Calculated properties

crystal & symmetry & case & measured & theory & result \\
\hline
ThNi2Ir3 & P6/mmm & compare: mixture & - & DFT (LDA) & volume in the local-density approximation 15.44 Å³ per atom; LDA-calculated formation enthalpy ΔH$_f$ at 0 K -0.535 eV/atom \\
Co7Al & Im-3m & compare: mixture & - & DFT (LDA) & volume in the local-density approximation 10.38 Å³ per atom; LDA-calculated formation enthalpy ΔH$_f$ at 0 K -0.030 eV/atom; maximum atomic moment m$_{max}$ within the LDA 1.62 Bohr magnetons \\
Mo$_2$NbN$_3$ & Pmn2$_1$ & compare: mixture & - & DFT (LDA) & volume in the local-density approximation 9.95 Å³ per atom; LDA-calculated formation enthalpy ΔH$_f$ at 0 K -1.031 eV/atom \\
full-Heusler SnZrNi$_2$ & - & compare: mixture & volume = 15.45 Å³/atom (diffraction) & DFT (LDA) & volume in the local-density approximation 14.68 Å³ per atom; LDA-calculated formation enthalpy ΔH$_f$ at 0 K -0.563 eV/atom \\
MgCu2-type Ni$_2$Y & - & compare: elements & volume = 15.43 Å³/atom (diffraction) & DFT (LDA) & volume in the local-density approximation 14.20 Å³ per atom; LDA-calculated formation enthalpy ΔH$_f$ at 0 K -0.469 eV/atom \\
Al$_2$Ga$_2$AuCu & P4mm & compare: mixture & - & DFT (LDA) & volume in the local-density approximation 16.45 Å³ per atom; LDA-calculated formation enthalpy ΔH$_f$ at 0 K -0.271 eV/atom \\
BaK$_2$Te$_2$ & P$\bar{3}$m1 & compare: mixture & - & DFT (LDA) & volume in the local-density approximation 40.12 Å³ per atom; LDA-calculated formation enthalpy ΔH$_f$ at 0 K -1.308 eV/atom \\
CoCeB$_4$ & Pbam & compare: structure & - & DFT (LDA) & volume in the local-density approximation 9.46 Å³ per atom; LDA-calculated formation enthalpy ΔH$_f$ at 0 K -0.555 eV/atom; maximum atomic moment m$_{max}$ within the LDA 0.00 Bohr magnetons \\
RuCaBa$_2$Sb$_3$ & P2$_1$/m & compare: mixture & - & DFT (LDA) & volume in the local-density approximation 31.88 Å³ per atom; LDA-calculated formation enthalpy ΔH$_f$ at 0 K -0.795 eV/atom \\